DFT results

ScIr4Al3 (P4/mmm)
functional: r²SCAN
average volume per atom: 14.2 Å^3/atom

monoclinic In₂Au₅Ge₂ (C2/m)
functional: r²SCAN
average volume per atom: 21.3 Å^3/atom

rhombohedral CuLaTeS (R3̄m)
functional: r2SCAN+rVV10
average volume per atom: 25.6 Å^3/atom
lab value: CuLaTeS (P21/c): volume 23.46 Å³/atom (153 K, diffraction)

La3Rh4Zn7 (C2/m)
functional: r²SCAN
average volume per atom: 18.6 Å^3/atom

RbTl2WCl8 (P2/m)
functional: r2SCAN+U+rVV10
average volume per atom: 30.1 Å^3/atom

orthorhombic SnNa₄Te₄ (P2₁2₁2₁)
functional: r2SCAN+rVV10
average volume per atom: 31.6 Å^3/atom
lab value: volume 32.46 Å³/atom (diffraction)

monoclinic GaAu₃Ca₂ (Cm)
functional: r²SCAN
average volume per atom: 21.8 Å^3/atom

rhombohedral SnGa₃In₆ (R32)
functional: r²SCAN
average volume per atom: 24.9 Å^3/atom

orthorhombic SnInCoLa₄ (Cmcm)
functional: r²SCAN
average volume per atom: 31.9 Å^3/atom

rhombohedral RaMgC₂O₆ (R3̄m)
functional: r²SCAN
average volume per atom: 12.6 Å^3/atom

monoclinic Ti₂LiO₄ (P2/m)
functional: r2SCAN+U
average volume per atom: 10.7 Å^3/atom
lab value: Ti2LiO4 (Fd-3m): volume 10.55 Å³/atom (diffraction)

rhombohedral GeTa₃P₆O₂₄ (R3)
functional: r²SCAN
average volume per atom: 13.7 Å^3/atom

orthorhombic PbNaClF₂ (Cmcm)
functional: r²SCAN
average volume per atom: 18.9 Å^3/atom

tetragonal ZnPtZr₆ (I4/mmm)
functional: r²SCAN
average volume per atom: 20.9 Å^3/atom

orthorhombic Rh₂CoCa₂ (Immm)
functional: r²SCAN
average volume per atom: 19.7 Å^3/atom

Hf3Co6P5 (Pmmn)
functional: r²SCAN
average volume per atom: 12.7 Å^3/atom

triclinic YKGe₂Cl₈ (P1̄)
functional: r2SCAN+rVV10
average volume per atom: 28.9 Å^3/atom

C13H13NO (P-1)
functional: r2SCAN+rVV10
average volume per atom: 8.7 Å^3/atom

monoclinic FeBa₂Cl₆ (P2₁/c)
functional: r2SCAN+U+rVV10
average volume per atom: 27.2 Å^3/atom

tetragonal SnNi₂Zr₂Sb (I4̄2d)
functional: r²SCAN
average volume per atom: 19.0 Å^3/atom

La3Pd4 (R-3)
functional: r²SCAN
average volume per atom: 23.5 Å^3/atom

rhombohedral diindium triselenide (In₂Se₃) (R3̄)
functional: r2SCAN+rVV10
average volume per atom: 26.1 Å^3/atom
lab value: In2Se3 (R-3m): volume 27.85 Å³/atom (diffraction)

La4SBr5 (C2/m)
functional: r2SCAN+rVV10
average volume per atom: 31.4 Å^3/atom

monoclinic AlZn₂Fe₆ (C2/m)
functional: r²SCAN
average volume per atom: 12.4 Å^3/atom